Calculated properties

We ran DFT (PBEsol) on B3P2As [P3m1, trigonal] and found that its lowest optical phonon frequency at Γ (imaginary shown as negative) is 153.5 1/cm, its mean electronic dielectric constant ε∞ is 9.529, its directionally averaged long-wavelength refractive index is 3.087 and its Δn (ne − no) is 0.015.

When lithium tetrabromoaluminate [P-4m2, tetragonal] is calculated with PBE+D3, the harmonic mean of the directional hole effective masses is 0.502 m_e.

When ScInN2 [P-6m2] (+3.6% uniaxial strain along [0001]) is calculated with r2SCANh, the calculated bandgap energy is 1.45 eV.

When ZrAl2BaO6 [P2_1/m, monoclinic] is calculated with DFT (PBEsol), the ⟨d⟩ from the Zr site to its 4 NNs is 2.016 Å.

We ran DFT (PBEsol) on Hf2ZnMgO6 [R3, rhombohedral] and found that its volume is 11.4 Å3/atom.

We ran DFT (PBEsol) on AgCoGe2 [Pmn2_1, orthorhombic] (at 4.5 GPa) and found that its volume is 14.7 Å3/atom.

We ran rVV10 on GaBSb2 [P-6m2] and found that its mean magnitude of the group velocity on the Fermi surface is 4.037 10⁵ m/s.

When NbMo3S5Se3 [P3m1, trigonal] is calculated with optB88-vdW, the electronic DOS in a window of about ±0.4 eV centered on the Fermi energy is 0.261 states/eV per atom.

When AgCoFe2 [Pmmm, orthorhombic] is calculated with PET-OMat-S (machine-learned potential), the lowest optical phonon frequency at Γ (imaginary shown as negative) is 126.2 1/cm.

We ran DFT (PBEsol) on TiTaNbRu3 [Pmm2] (at 4 GPa) and found that its electronic DOS in a window of about ±0.4 eV centered on the Fermi energy is 0.785 states/eV per atom.

We ran PET-MAD-S 1.6 (machine-learned potential) on CaSrO2 [R-3m, rhombohedral] (at 4 GPa) and found that its volume is 14.9 Å3/atom.

When SiO2 [I41/amd] (at 9 GPa) is calculated with DFT (PBEsol), the volume is 8.3 Å3/atom. Experimentally, SiO2 (P3121) at ambient pressure has a volume of 12.62 Å³/atom (diffraction).

We ran DFT (PBE) on a sheet of Sn2PtSSe5 (+1.5% biaxial strain in its plane) (remark: doubtful) and found that its IP is 5.76 eV.

We ran DFT (PBE) on SnCuNi2 [F-43m, cubic] (at 8 GPa) and found that its a is 5.908 Å, its volumetric mass density is 9.653 g/cm3, its average nearest-neighbor distance ⟨dNN⟩ is 2.558 Å, its shortest Ni–neighbor distance in the first coordination shell is 2.558 Å, its distance from Ni to its farthest first-shell neighbor is 2.558 Å and its relative volume change is -4.766 %.

When SnCu2GeO4 [Cm, monoclinic] is calculated with DFT-LDA (remark: doubtful: it relaxed to a cell whose proportions differ from the given one's by over 8%), the calculated bandgap energy is 0.00 eV.

We ran WC on Co2Mn2N [P4/mmm, tetragonal] and found that its electronic DOS in a window of about ±0.2 eV centered on the Fermi energy is 1.351 states/eV per atom, its spin polarisation near the Fermi level is 13.50 % and its maximum spin magnetic moment on a single atom is 1.712 Bohr magnetons.